Simulation summary

At the r2SCAN meta-GGA level, lanthanum yttrium gold germanide (La$_3$YAu$_4$Ge$_4$) [C2/m, no. 12] shows an enthalpy of formation of -0.96 eV atom⁻¹.

At the r2SCAN+rVV10 level, ZrSeTe [P3m1, no. 156] (+2.4% biaxial strain in the (0001) plane, other dimensions held) shows an electronic DOS in a window of about ±0.2 eV centered on the Fermi energy of 0.171 states/eV per atom, a strain energy of 9.268 meV per atom and a direction-averaged in-plane stress σ$_{ip}$ (positive for tension) of 2.301 GPa.

According to DFT (PBEsol), intermetallic VRh [Cmmm, no. 65] (-2.25% uniaxial strain along [010]) has a volume of 13.1 Å^3/atom. As measured, unstrained VRh (P4/mmm) has a volume of 13.58 Å³/atom (diffraction).

At the r2SCAN meta-GGA level, strontium barium oxide (Sr$_4$BaO$_5$) [I4/m, no. 87] shows a G$_{VRH}$ of 53.52 GPa, a Young's modulus E in the Hill approximation of 133.7 GPa, a second-order elastic constant C$_{11}$ of 165.5 GPa, a second-order elastic constant C$_{12}$ of 52.78 GPa and a second-order elastic constant C$_{13}$ of 48.26 GPa.

At the SCAN level, Co2Si [P63/mmc] (remark: doubtful: it includes the strain energy of another functional's geometry) shows an enthalpy of formation of -0.29 eV atom⁻¹. Measurements on Co2Si (Pnma) find a formation enthalpy of -117.2 kJ/mol (298 K).

At the DFT (PBEsol) level, PdCuPSeS [Cmc21] (on the lattice of PdCuAsSeS) shows an electronic DOS in a window of about ±0.2 eV centered on the Fermi energy of 0.288 states/eV per atom.

According to MN15-L, Pb2SbTe2Se [Pm] has an electronic DOS in a window of about ±0.4 eV centered on the Fermi energy of 0.261 states/eV per atom.

According to DFT (PBEsol), intermetallic Pt$_3$AgIn$_2$ [P4/mmm, no. 123] has a bulk modulus of 173 GPa.

According to HSE06+D3, CHBr$_3$ [P6$_3$, no. 173] (at 3 GPa) has a computed energy band gap of 4.84 eV.

At the TPSS level, magnesium vanadium oxide (Mg$_2$VO$_3$) [Immm, no. 71] (+2% uniaxial strain along [010]) shows a net magnetization of 0.00 Bohr magnetons per atom.

At the r2SCAN meta-GGA level, CrRu2Rh6 [C2/m] shows a unit cell dimension a of 13.93 Å, a cell parameter along the b axis of 2.683 Å, a lattice parameter c of 6.665 Å, a D$_{calc}$ of 11.97 g/cm3, an average nearest-neighbor distance ⟨d$_{NN}$⟩ of 2.607 Å and a cell angle beta (conventional cell) of 103.7 deg.

According to HSE06 hybrid DFT, cesium rubidium lanthanum oxide (CsRbLa$_2$O$_4$) [P-6m2, no. 187] has an absorption edge at α = 10 μm⁻¹ of 5.532 eV, a reflectance R at λ = 589 nm of 9.386 %, an optical constant n at 589 nm of 1.883, a 589 nm extinction coefficient of 0.000, an optical constant n at 193 nm of 2.282 and a 193 nm extinction coefficient of 0.328.